Simulation summary

PET-MAD-S 1.6+D3(BJ) (machine-learned potential) run on triclinic C₆H₈Br₄Hg₂N₂ (space group P-1, triclinic) finished: mean atomic volume = 15.2 Å³ per atom; vs expt.: volume = 15.39 Å³/atom (100 K, diffraction)
PET-OMat-S (machine-learned potential) run on tetragonal Pt₄Sr₂Si₃ (space group I-4m2, tetragonal) finished: mean atomic volume = 19.9 Å³ per atom
r2SCAN+rVV10 run on tetragonal BFO finished: mean atomic volume = 12.9 Å³ per atom; vs expt.: BiFeO3 (R3c): volume = 12.46 Å³/atom (298 K, diffraction)
r2SCAN meta-GGA run on cubic Pb2ScNbO6 (space group Fm-3m) finished: mean atomic volume = 13.5 Å³ per atom
HSE06 hybrid DFT run on Mg4CdZnS6 (space group P2/m), at 4 GPa finished: mean atomic volume = 17.1 Å³ per atom
HSE06 hybrid DFT run on tetragonal RuSc₂Mg (space group P4/mmm, tetragonal) finished: mean atomic volume = 20.2 Å³ per atom
DFT (PBEsol) run on trigonal TlAg₂RbSe₂ (space group P-3m1, trigonal) finished: mean atomic volume = 26.7 Å³ per atom
r2SCAN meta-GGA run on YSeH (space group P-6m2) finished: mean atomic volume = 16.7 Å³ per atom